Calculated properties

revPBE gives La2TiScO6 (P4/mmm) an average DOS within approximately ±0.2 eV of the Fermi level of 0.384 states/eV per atom.
rev-vdW-DF2 gives a free-standing 2D crystal of ordered Mo0.75W0.25Te2 an average DOS within approximately ±0.2 eV of the Fermi level of 0.198 states/eV per atom.
GGA-PBE predicts that CrB-type CuZr (+3% strain along the [001] axis, no transverse cell relaxation) has an average DOS within approximately ±0.2 eV of the Fermi level of 0.996 states/eV per atom and an average Fermi velocity of 2.285 10⁵ m/s.
AM05 predicts that monoclinic AlRhCu2 (No. 10) (lattice parameters set to AlAgCu2 values) has an average DOS within approximately ±0.2 eV of the Fermi level of 0.500 states/eV per atom and an average Fermi velocity of 4.502 10⁵ m/s.
GGA-PBE gives Ge3Sn (P-4m2) (+2% biaxial strain in the (100) plane, other dimensions held) an average DOS within approximately ±0.2 eV of the Fermi level of 0.084 states/eV per atom, a ΔE vs. the undeformed cell of 7.601 meV atom⁻¹ and an average in-plane stress (tensile positive) of 2.270 GPa.
WC predicts that cubic GaTe (No. 221) (remark: doubtful) has an average DOS within approximately ±0.2 eV of the Fermi level of 0.605 states/eV per atom.
LDA predicts that tetragonal La2FeAlO6 (No. 123) (at a pressure of 12 GPa) has an average DOS within approximately ±0.2 eV of the Fermi level of 0.244 states/eV per atom and a spin polarisation in the vicinity of the Fermi level of -56.74 %.
LDA predicts that MoGeSi (I4mm) (+1.5% uniaxial strain along [110]) (remark: doubtful) has an average DOS within approximately ±0.2 eV of the Fermi level of 0.146 states/eV per atom.
GGA-PBE predicts that MnFeAs (P-62m) (+1.5% biaxial strain in the (10-10) plane) (remark: doubtful) has an average DOS within approximately ±0.2 eV of the Fermi level of 0.470 states/eV per atom and a spin polarisation in the vicinity of the Fermi level of -23.69 %.
revPBE gives δ-WN (under biaxial strain of +1.6% in the (0001) plane, other dimensions fixed) an average DOS within approximately ±0.2 eV of the Fermi level of 0.524 states/eV per atom and an average Fermi velocity of 6.902 10⁵ m/s.
LAK predicts that trigonal TaVCrC (No. 164) (at a pressure of 6 GPa) has an average DOS within approximately ±0.2 eV of the Fermi level of 0.526 states/eV per atom.
RPBE predicts that tetragonal B3SbP4 (No. 115) has an average DOS within approximately ±0.2 eV of the Fermi level of 0.191 states/eV per atom.
GGA-PBEsol predicts that InGaTe3 (C2/m) (remark: doubtful) has an average DOS within approximately ±0.2 eV of the Fermi level of 0.205 states/eV per atom.
r2SCAN+SOC gives rhombohedral Hf4WSi5 (No. 166) (remark: doubtful) an average DOS within approximately ±0.2 eV of the Fermi level of 0.225 states/eV per atom.
GGA-PBE predicts that Mo2ZrSi2 (I4/mmm) has an average DOS within approximately ±0.2 eV of the Fermi level of 0.865 states/eV per atom.
PW91 predicts that L12 Pd3Fe has an average DOS within approximately ±0.2 eV of the Fermi level of 0.838 states/eV per atom, a spin polarisation in the vicinity of the Fermi level of -47.33 % and a maximum site-projected spin moment of 3.223 Bohr magnetons. Experimentally, it has an ordered moment of 3 μB (Cu3Au (L1_2) type, ordered, for Fe, extrapolated to 0 K, neutron diffraction and magnetization).
SCAN predicts that hexagonal ReGa2 (No. 194) has an average DOS within approximately ±0.2 eV of the Fermi level of 0.326 states/eV per atom.
PBE+D3(BJ) gives trigonal CuSb2GaTe5 (No. 156) an average DOS within approximately ±0.2 eV of the Fermi level of 0.290 states/eV per atom.
GGA-PBE predicts that Zr2CSn MAX phase (P63/mmc) (+1.5% biaxial strain in the (0001) plane) has an average DOS within approximately ±0.2 eV of the Fermi level of 0.388 states/eV per atom.
PBE+D3(BJ) predicts that WHfS2Se2 (P3m1) (on the lattice of WMoS2Se2) has an average DOS within approximately ±0.2 eV of the Fermi level of 0.342 states/eV per atom.
GGA-PBE gives Sr2Au2SiGe (Pmm2) (on the lattice of Sr2Cu2SiGe) an average DOS within approximately ±0.2 eV of the Fermi level of 0.465 states/eV per atom.
GGA-PBEsol predicts that tetragonal TiCo (No. 129) has an average DOS within approximately ±0.2 eV of the Fermi level of 1.170 states/eV per atom, an average Fermi velocity of 2.072 10⁵ m/s, a spin polarisation in the vicinity of the Fermi level of -10.72 % and a maximum site-projected spin moment of 0.980 Bohr magnetons.
GGA-PBE gives a free-standing 2D crystal of HfSnS2Te2 (uniaxially strained in-plane by -1.5%, normal to a shortest lattice vector) an average DOS within approximately ±0.2 eV of the Fermi level of 0.252 states/eV per atom.
rev-vdW-DF2 predicts that Si4C3Ge (P3m1) (at 1.5 GPa) has an average DOS within approximately ±0.2 eV of the Fermi level of 0.220 states/eV per atom.
GGA-PBEsol predicts that BeGeCTe (R3m) has an average DOS within approximately ±0.2 eV of the Fermi level of 0.513 states/eV per atom and an average Fermi velocity of 7.332 10⁵ m/s.
LDA gives tetragonal TiTa2Nb2Ru5 (No. 123) an average DOS within approximately ±0.2 eV of the Fermi level of 0.899 states/eV per atom.
LDA gives Pt3S2Se4 (Cm) (+1% uniaxial strain along [001]) an average DOS within approximately ±0.2 eV of the Fermi level of 0.199 states/eV per atom, a ΔE vs. the undeformed cell of 0.355 meV atom⁻¹ and a uniaxial stress (+ tensile, − compressive) of 0.767 GPa.
PBE+D3(BJ) gives S (Pbam) (+1% uniaxial strain along [001]) an average DOS within approximately ±0.2 eV of the Fermi level of 0.502 states/eV per atom, an average Fermi velocity of 7.207 10⁵ m/s and a uniaxial stress (+ tensile, − compressive) of 2.375 GPa.
GGA-PBEsol gives hexagonal HfNbN2 (No. 187) an average DOS within approximately ±0.2 eV of the Fermi level of 0.337 states/eV per atom and an average Fermi velocity of 4.695 10⁵ m/s.
LDA (VWN) gives MnCo3 (Pm-3m) (on the lattice of MnZn3) an average DOS within approximately ±0.2 eV of the Fermi level of 1.847 states/eV per atom, an average Fermi velocity of 2.144 10⁵ m/s, a spin polarisation in the vicinity of the Fermi level of -45.42 % and a maximum site-projected spin moment of 3.076 Bohr magnetons. In experiments on unstrained Co0.75Mn0.25 (alloy, Fm-3m), the ordered moment is 0.6 μB (for Co, average moment).
optB88-vdW predicts that a free-standing 2D crystal of NbSe2 has an average DOS within approximately ±0.2 eV of the Fermi level of 0.940 states/eV per atom.
r²SCAN predicts that tetragonal CaSnGe2 (No. 123) has an average DOS within approximately ±0.2 eV of the Fermi level of 0.409 states/eV per atom.